DFT (r2SCAN) gives KAgCaSeS [P-1, no. 2] a formation energy per atom of -1.32 eV per atom.
MACE-MPA-0 (machine-learned potential) predicts that LiSb3O4Cl2 [Amm2, no. 38] (+1% biaxial strain in the (100) plane) has a strain energy per atom of 1.060 meV atom⁻¹ and an average in-plane normal stress (+ tensile, − compressive) of 0.977 GPa.
DFT (r2SCAN) predicts that RbMgCsF4 [I4mm] has a calculated direct band gap of 7.281 eV.
PET-OMAD-S (machine-learned potential) predicts that La6P2SeS3 [C2] has a formation energy per atom of -1.88 eV per atom.
hybrid DFT (HSE06) gives Cs2MgCl4 [I4/mmm, no. 139] an atomic volume of 31.9 Å³ per atom. Experiment gives Cs2MgCl4 (Pnma) a volume of 34.72 Å³/atom (diffraction).
DFT (r2SCAN) gives ordered InP0.8As0.2 [I-4m2, no. 119] a bulk elastic modulus of 66 GPa.
DFT (r2SCAN) gives Ba2LaO3F [P4/nmm, no. 129] (remark: without LO-TO splitting) a highest-frequency Γ mode without LO–TO splitting of 555 cm^-1.
PET-MAD-S 1.6 (machine-learned potential) gives In3PSb2 [P3m1] (remark: metallic, and in good metals electrons carry most of the heat; the lattice part leaves out scattering by electrons, so may be too high) a softest optical mode frequency at q = 0 (negative if unstable) of 33.21 cm^-1, an average lattice thermal conductivity at 300 K of 9.898 W/m-K, an in-plane (⊥ c) lattice thermal conductivity at 300 K of 10.20 W/m-K, a lattice thermal conductivity in the c direction at 300 K of 9.302 W/m-K and a Tr(κ_L)/3 at 300 K with zero isotopic mass variance of 9.937 W/m-K.
r2SCAN+rVV10 gives ordered In0.5Al0.5P0.75Sb0.25 [R3m, no. 160] an electron effective mass m* of 0.12 mₑ.
DFT (PBEsol) predicts that ordered Ba0.5Sr0.5ScSe3 [Cm, no. 8] has an atomic volume of 28.0 Å³ per atom.
HISS predicts that Ni3Ag2Bi [P-6m2, no. 187] has a density of states N(E) averaged over approximately E_F ± 0.2 eV of 0.414 states/eV per atom.
hybrid DFT (HSE06) gives Sc2HfAu [P4/mmm, no. 123] a bulk elastic modulus of 92 GPa.
HSE03 gives Zn [Fm-3m] an atomic volume of 15.2 Å³ per atom. Measurements on Zn (P63/mmc) find a volume of 15.21 Å³/atom (diffraction).
DFT (PBEsol) predicts that ordered Na2AuP0.5As0.5 [Amm2, no. 38] has a formation energy per atom of -0.46 eV per atom.
HISS gives La3RuSb [Pm-3m, no. 221] a bulk elastic modulus of 57 GPa.
HISS predicts that TaRh2Zn [P4/mmm] (remark: without LO-TO splitting) has a highest-frequency Γ mode without LO–TO splitting of 205 cm^-1.